First-principles data

We ran r2SCAN on CuPt2Zn (space group P4/mmm) and found that its energy of formation is -0.41 eV/atom.
We ran r2SCAN on Y5Mo2O12 (space group C2/m) and found that its calculated band gap is 0.39 eV.
We ran PBE on HfNiP (space group Pnma) and found that its net moment is 0.00 μB/atom.
When AgAsK2Se4 (space group Fddd) is calculated with PBE, the volume is 31.7 Å³/atom.
When AsLiMo2O9 (space group Pmmn) is calculated with r²SCANh, the calculated band gap is 4.06 eV.
We ran PBE on B5CTi3 (space group P-62m) and found that its net moment is 0.00 μB/atom.
When NaAl2F7 (space group I4/mmm) is calculated with r2SCAN, the calculated least direct gap is 6.56 eV.
When BrCl2I (space group Aem2) is calculated with r²SCAN+D3, the energy of formation is -0.13 eV/atom.
When AuBaIn3 (space group I4mm) is calculated with r2SCAN, the energy of formation is -0.61 eV/atom.
When KPZn (space group P63/mmc) is calculated with G0W0 with the Wannier-Mott model (from r²SCAN), the energy of the lowest direct exciton by G0W0 and the Bethe-Salpeter equation is 1.85 eV.
We ran HSE06 on RbAu3Se2 (space group P-3m1) and found that its calculated least direct gap is 2.55 eV.
Experiment gives Cl2F3Sb (P21/c) a volume of 22.25 Å³/atom (diffraction). When Cl2F3Sb (space group Cm) is calculated with r2SCAN, the volume is 22.7 Å³/atom.
We ran r2SCAN on H5IrSr2 (space group P4/nmm) and found that its electronic permittivity by r2SCAN is 5.87.
When CCr3P (space group Cmcm) is calculated with r2SCAN, the calculated band gap is 0.00 eV.
When double perovskite IrLa2LiO6 is calculated with PBE, the net moment is 0.20 μB/atom.
We ran r2SCAN on Cu3O6Y2 (space group C2/m) and found that its energy of formation is -2.06 eV/atom.
In the lab, PtBi2 (pyrite, Pa-3) shows a density of 13.526 g/cm³ (298 K). When γ-platinum dibismuthide is calculated with r2SCAN, the density is 12.65 g/cm³, the energy above competing phases is 53 meV/atom, the cohesive energy is 3.64 eV/atom and the states at Fermi level is 0.31 per eV per atom.
We ran HSEsol on Br2HfI (space group Amm2) and found that its calculated least direct gap is 0.88 eV, its density is 5.32 g/cm³ and its energy above competing phases is 0 meV/atom.
When BaTe2Tl2 (space group R-3m) is calculated with HSE06, the calculated band gap is 1.78 eV.
When lutetium oxide iodide (space group P4/nmm) is calculated with DD-r²SCANH with spin-orbit coupling, the excess of the least direct gap over the band gap by DD-r2SCANH is 0.28 eV.
When BaO3V (space group P63/mmc) is calculated with r²SCAN+U, the net moment is 0.00 μB/atom.
We ran r²SCAN0 on K3BF6 (space group I4/m) and found that its net moment is 0.00 μB/atom.
When LiO4ScZr (space group Pmc21) is calculated with r2SCAN, the energy of formation is -3.42 eV/atom.
When Os2Sb2Sr (space group I4/mmm) (spin polarisation off) is calculated with r2SCAN, the bulk modulus is 94 GPa.
We ran r2SCAN on Cl2EuF2Sr (space group P4/nmm) and found that its volume is 19.6 Å³/atom.
We ran r²SCAN+rVV10 on BaHgNa2P2 (space group Pmc21) and found that its bulk modulus is 36 GPa.
Measurements on LaLuO3 (perovskite, Pnma) find an optical gap of 5.6 eV. When lanthanum lutetium oxide (space group R3c) is calculated with HSE06, the calculated band gap is 5.79 eV.
We ran r2SCAN on Be7Mn6 (space group I4/mmm) and found that its volume is 10.0 Å³/atom.
When CuGdP2Zn (space group P3m1) is calculated with r2SCAN, the volume is 17.9 Å³/atom.
We ran PBE on Cl4CsLu (space group P2/c) and found that its density is 3.26 g/cm³, its energy above competing phases is 27 meV/atom and its cohesive energy is 4.00 eV/atom.
When AgAsCs2 (space group Cmcm) is calculated with PBE, the net moment is 0.00 μB/atom.
We ran PBE on MnO (space group R-3m) and found that its net moment is 0.00 μB/atom.